Calculated properties

Within PBE, an In-for-Zn substitution in ordered Mg0.5Zn0.5O [P4/mmm, no. 123] (10% In doping) is found to have a calculated maximum gap around the Fermi energy of 1.156 eV and a calculated ε(lowest unoccupied) − ε(highest occupied) of 0.000 eV. Experimentally, Mg0.5Zn0.5O (alloy, P63mc) has a band gap of 4.5 eV (film).

Within r2SCAN, a P-for-S substitution in wurtzite ZnS [P63mc, no. 186] (25% P doping) is found to have a calculated maximum gap around the Fermi energy of 1.651 eV and a calculated ε(lowest unoccupied) − ε(highest occupied) of 0.000 eV. In experiments on undoped ZnS (2H, P63mc), the band gap is 3.91 eV (2 K, gap at Gamma).

Within LDA, a neutral Sb vacancy in Li2TaSbO6 [R3] (40-atom cell) is found to have a calculated maximum gap around the Fermi energy of 2.313 eV and a calculated ε(lowest unoccupied) − ε(highest occupied) of 0.000 eV.

wurtzite CdS [P63mc] was studied in HSE06@PBE, where its calculated maximum gap around the Fermi energy equals 2.200 eV and its calculated ε(lowest unoccupied) − ε(highest occupied) equals 2.200 eV. Experiment gives it a band gap of 2.4 eV (greenockite).

An As-for-Se substitution in cadmoselite (CdSe) (substitution level 1/18) was studied in HSE06, where its calculated maximum gap around the Fermi energy equals 1.031 eV, its calculated ε(lowest unoccupied) − ε(highest occupied) equals 0.221 eV and its largest local magnetic moment (spin contribution) equals 0.214 μ_B. Experimentally, undoped CdSe (α, P63mc) has a band gap of 1.74 eV (298 K).

A P-for-O substitution (next to 1 Ti and 2 Zr) in ordered Zr0.5Ti0.5O2 [Pmc21, no. 26] (substitution level 1/16) was studied in HSEsol (remark: doubtful), where its calculated maximum gap around the Fermi energy equals 1.683 eV. In experiments on undoped Zr0.5Ti0.5O2 (alloy, Pbcn), the band gap is 3.65 eV (diffuse reflectance at room temperature).

Sn3N4 [P31c, no. 159] was studied in r2SCAN, where its calculated maximum gap around the Fermi energy equals 0.694 eV and its calculated ε(lowest unoccupied) − ε(highest occupied) equals 0.694 eV. Experiment gives Sn3N4 (γ, spinel, Fd-3m) a band gap of 1.55 eV.

A Cd-for-Mg substitution in SrMg2Sb2 [P-3m1, no. 164] (substitution level 1/12) was studied in r2SCAN0, where its calculated maximum gap around the Fermi energy equals 2.416 eV and its calculated ε(lowest unoccupied) − ε(highest occupied) equals 2.416 eV.

ordered Ge0.25Si0.75O2 [P2/m, no. 10] was studied in HSE06@PBE, where its calculated maximum gap around the Fermi energy equals 5.500 eV and its calculated ε(lowest unoccupied) − ε(highest occupied) equals 5.500 eV.

A B-for-Si substitution (site 2 of 5) in GeSi5 [Pmma, no. 51] (substitution level 1/40) was studied in PBEsol, where its calculated maximum gap around the Fermi energy equals 0.312 eV and its calculated ε(lowest unoccupied) − ε(highest occupied) equals 0.000 eV.

Within r2SCAN+rVV10, a Ga-for-Al substitution in PbAl2O4 [Ama2, no. 40] (substitution level 1/12) is found to have a calculated maximum gap around the Fermi energy of 4.322 eV and a calculated ε(lowest unoccupied) − ε(highest occupied) of 4.322 eV.

Within PW91, a Sb-for-Ge substitution (site 6 of 6) in ordered Ge0.6Si0.4 [Cm, no. 8] (substitution level 1/18) is found to have a calculated maximum gap around the Fermi energy of 0.374 eV and a calculated ε(lowest unoccupied) − ε(highest occupied) of 0.000 eV. Experimentally, Ge0.6Si0.4 (alloy, amorphous) has an optical gap of 1.53 eV (film, hydrogenated (about 10 at.% H), E04 gap (absorption 10^4 cm-1), photothermal deflection spectroscopy).